Calculated properties

When LaCuSi (space group P63/mmc) is calculated with r2SCAN, from the optical spectrum, the plasma frequency of the Drude term is 2.38 eV.

When Nb2CuSi2 (space group Immm) is calculated with r2SCAN meta-GGA, the E_f is -0.6 eV/atom.

When AlCuTeS (space group Cc, monoclinic) is calculated with r2SCANh, the high-frequency dielectric constant is 6.89, the lowest zone-center optical phonon frequency is 72 cm⁻¹ and the highest Γ-point phonon frequency including LO–TO splitting is 459 cm⁻¹.

When Sb2SiTe4 (space group R-3m, rhombohedral) is calculated with vdW-DF3-opt2, the density is 6.15 g/cm3 and the energy relative to the most stable decomposition products is 69 meV atom⁻¹.

When InCdSbTe(100) (space group Pmn21, orthorhombic) is calculated with r2SCAN meta-GGA, the surface energy γ is 0.4 J/m².

When AuCdKSe2 (space group Cmme, orthorhombic) is calculated with HSE06 hybrid DFT, the calculated minimum direct band gap is 2.80 eV and the calculated electronic band gap E_g with SOC included is 2.37 eV.

When Mn5Ge (space group Cmmm) is calculated with r2SCAN, with independent particles, the optical constant k of the film at 365 nm is 2.12 and the film RI at 365 nm is 2.84.

When Al2CoO4 (Fd-3m) is measured, the Néel temperature is 9.8 K (with about 6% of the Co swapped with Al, by NMR and neutron diffraction, on a powder). We ran HSE06 fit to orders, Monte Carlo on Al2CoO4 (space group Fd-3m, cubic) (transition: Néel) and found that its T_N (HSE06, fit to magnetic configurations) is 7 K.

When Ni3Li2F8 (space group P4332, cubic) (temperature: 300) is calculated with r2SCAN meta-GGA (remark: without scattering by spins), the LTC in the direction of easiest heat flow at 300 K from the phonon Boltzmann equation at the r2SCAN level is 5.18 W m⁻¹ K⁻¹, the average lattice thermal conductivity κ_L at 300 K without isotope scattering (Boltzmann transport equation, r2SCAN) is 5.22 W m⁻¹ K⁻¹, the a-axis lattice thermal conductivity at 300 K (r2SCAN, phonon BTE) is 5.18 W m⁻¹ K⁻¹, the component of the lattice thermal conductivity tensor along b at 300 K (DFT-r2SCAN, BTE) is 5.18 W m⁻¹ K⁻¹ and the c-axis lattice thermal conductivity at 300 K from the Boltzmann transport equation with r2SCAN is 5.18 W m⁻¹ K⁻¹.

Experiment gives Zr2La2O7 (Fd-3m) a thermal conductivity of 1.55 W/(m K) (pyrochlore, approximate, at elevated temperature up to about 800 C). When Zr2La2O7 pyrochlore (temperature: 300) is calculated with Boltzmann equation in r2SCAN, the lattice thermal conductivity (κ_xx + κ_yy + κ_zz)/3 at 300 K in r2SCAN is 2.32 W m⁻¹ K⁻¹, the r2SCAN BTE phonon thermal conductivity κ_ph in the direction of poorest heat conduction at 300 K is 2.32 W m⁻¹ K⁻¹, the κ_L anisotropy (max/min) at 300 K from the r²SCAN phonon BTE is 1.00, the mean relative phonon linewidth at 300 K (BTE, r2SCAN) is 4.61 % and the fraction of the phonon thermal conductivity carried by interband tunneling at 300 K (r2SCAN BTE) is 24.14 %.

We ran HSE06 with spin-orbit coupling where it matters, over all directions on Nb2BiO6F (space group Imma, orthorhombic) and found that its CBM effective mass is 0.87 m_e.

When wurtsalt ZnZrN2 (space group P3m1) is calculated with HSE06 hybrid DFT, the κ_L along the highest-κ_L direction (BTE, HSE06, 300 K) is 9.42 W m⁻¹ K⁻¹.

When Ga9Co3Sm2 (space group Cmcm, orthorhombic) is calculated with r2SCAN, from the optical spectrum, the plasma frequency of the Drude term is 2.81 eV.

We ran HSE06 hybrid DFT on beta-Mg2P2O7 (space group C2/m) and found that its calculated band gap is 7.5 eV.

We ran r2SCAN meta-GGA on V2OF5 (space group P1, triclinic) and found that its maximum magnetic moment on an individual atom is 1.33 μ_B, its volume magnetization μ_0M is 0.35 T and its E(lowest non-FM order) − E(FM) is 7 meV per magnetic atom.

We ran r2SCAN meta-GGA on GaZn2NaTe4 (space group I-42m, tetragonal) and found that its E_f is -0.6 eV/atom.

We ran r2SCAN+rVV10 on AlLu3O6 (space group P21/m, monoclinic) and found that its average volume per atom is 12 Å³ per atom.

When Fe3B2 (space group Cmmm, orthorhombic) is calculated with r2SCAN meta-GGA, the density is 7.00 g/cm3, the energy relative to the most stable decomposition products is 31 meV atom⁻¹, the cohesive energy is 5.49 eV/atom and the electronic density of states at the Fermi level N(E_F) is 0.41 per eV per atom.

We ran vdW-DF-cx on SbTe (space group P-3m1, trigonal) and found that its average volume per atom is 31 Å³ per atom.

When CdDy2Te4 (space group Fd-3m, cubic) is calculated with r2SCAN+rVV10 (remark: 4f levels left out), the calculated band gap is 0.3 eV.

When ZnNi2La2 (space group Immm, orthorhombic) is calculated with r2SCAN+rVV10, the average volume per atom is 20 Å³ per atom.

We ran the Wannier-Mott model (on r2SCAN's masses and permittivity) on NbBiBa2O6 (space group R-3, rhombohedral) and found that its E_b (Wannier-Mott) is 0.104 eV and its Wannier exciton Bohr radius a_X is 12.6 Å.

In experiments on Nb4Sr5O15 (P-3c1), the volume is 13.30 Å³/atom (293 K, diffraction). When Nb4Sr5O15 (space group P-3c1, trigonal) is calculated with r2SCAN+rVV10, the average volume per atom is 13 Å³ per atom.

When LiNbO3-type SnMgO3 is calculated with r2SCANh, the net spin moment is 0.0 μB/atom.

We ran r2SCAN meta-GGA on CuNi6Ti(201) (space group P4/mmm, tetragonal) and found that its surface energy γ is 2.2 J/m².

When Zn2CdMg2Te5 (space group C2, monoclinic) (temperature: 300) is calculated with derived from AMSET without the carriers' screening of phonons (r2SCAN's bands fitted to HSE06's, with spin-orbit coupling), and from the phonons' Boltzmann equation (r2SCAN+rVV10), the maximum p-type thermoelectric figure of merit at 900 K (κ_L scaled from 300 K) is 0.532.

We ran r2SCAN+D4 on Hg2GeTe4 (space group I-4, tetragonal) and found that its net spin moment is 0.0 μB/atom.

When half-Heusler NbRuSb (space group F-43m) is calculated with r2SCAN+rVV10, the E_f is -0.5 eV/atom.

When NiMg3O4 (space group Pm-3m, cubic) (temperature: 300, grain: 20) is calculated with Boltzmann equation in PBEsol, the phonon ⟨Γ/ω⟩ at 300 K (PBEsol, BTE) is 0.80 % and the ratio of off-diagonal to total phonon thermal conductivity at 300 K in a PBEsol BTE calculation is 1.45 %.

We ran r2SCAN meta-GGA on Ag5YBa2Se6 (space group C2/m, monoclinic) and found that its modulus of rigidity is 20 GPa and its E is 53 GPa.

We ran r2SCAN meta-GGA on AgCu7(111) (space group Fm-3m, cubic) and found that its surface energy γ is 1.4 J/m².

We ran r2SCAN meta-GGA on Mg3Fe3(PO4)4 (space group P1) and found that its maximum magnetic moment on an individual atom is 3.31 μ_B, its volume magnetization μ_0M is 0.00 T and its E(lowest non-FM order) − E(FM) is -3 meV per magnetic atom.